Simulation summary

trigonal MnHgSSe in P3m1 by RPBE -> largest single-site spin moment (m_max) 4.191 μB
GdOs4Sn6 in I-42m by PBE+U -> largest single-site spin moment (m_max) 6.910 μB
rhombohedral Li3MnF7 in R3m by r²SCAN -> largest single-site spin moment (m_max) 2.820 μB
monoclinic Sn2NiB2O6 in P2_1/c by r²SCAN -> largest single-site spin moment (m_max) 1.680 μB
beta-manganese(IV) oxide, (001) in-plane biaxial strain of -2.4% by GGA-PBEsol (remark: doubtful: differences from other cells or methods may come from unequal k-meshes, smearings or other settings) -> largest single-site spin moment (m_max) 2.107 μB [observed: unstrained MnO2 (P42/mnm): ordered moment = 2.34 μB (for Mn)]
orthorhombic LiFeF3 in Cmc2_1, (001) in-plane biaxial strain of -1.2% by GGA-PBEsol -> largest single-site spin moment (m_max) 3.495 μB
monoclinic MnVAs2Br2 in Pm by DFT-LDA -> largest single-site spin moment (m_max) 2.653 μB
TiFeO3 in R3c, +2.4% uniaxial strain along [0001] by rVV10+U -> largest single-site spin moment (m_max) 3.755 μB [observed: unstrained TiFeO3 (ilmenite, R-3): ordered moment = 4 μB (for Fe)]